First-principles data

r2SCAN predicts that MgSO4 (Pnma) has a B_0 of 77 GPa. Experimentally, MgSO4 (Cmcm) has a bulk modulus of 64.11 GPa (neutron powder diffraction to 6.4 GPa at room temperature). r2SCAN predicts that Sr2CuGaO3S (P4/nmm) has a ΔH_f of -2.2 eV/atom. r2SCAN predicts that cubic In3GaO6 (Ia-3) has a B_0 of 177 GPa. r2SCAN predicts that a (10-1)-oriented monoclinic CsCuCoF6 surface (C2/c) has a surface energy σ of 0.5 J/m². r2SCAN predicts that CuGeSiP3 (Cm) has a B_0 of 98 GPa. AMSET (on r2SCAN's bands) gives chalcopyrite MgSiAs2 (I-42d) an electron mobility μ_n in the solar cell of 391.5 cm²/(V s) and a μ_h in the photovoltaic cell of 327.6 cm²/(V s). the RPA on formation and cohesion (on r2SCAN's orbitals) predicts that triclinic Sr2Se3 (P-1) has a cohesive energy E_coh from ACFDT-RPA of 3.81 eV/atom and a RPA formation energy of -1.78 eV/atom. r2SCAN gives orthorhombic FeB2 (Pnma) a ΔH_f of -0.1 eV/atom. r2SCAN gives Mo3Si4 (I4/mmm) a B_0 of 228 GPa. r2SCAN gives MnRu3Si8 (C2/m) a magnetic moment per atom of 0.0 μ_B/atom. HSE06 with spin-orbit coupling predicts that monoclinic BaPd3P2 (C2/m) has an E_g(HSE06) − E_g(HSE06+SOC) of 0.00 eV. r2SCAN gives orthorhombic Ce3CoGe3 (Imm2) a mean atomic volume of 23 Å³/atom. r2SCAN+U gives MnSnF6 (R-3) a B_0 of 16 GPa. r2SCAN+U gives FeO (P-1) a calculated minimum direct band gap of 1.73 eV. vdW-DF3-opt2 predicts that 1T-ZrSe2 (P-3m1) has a ΔH_f of -1.4 eV/atom. r2SCAN gives monoclinic Ca2AgGe2 (C2/m) a magnetic moment per atom of 0.0 μ_B/atom.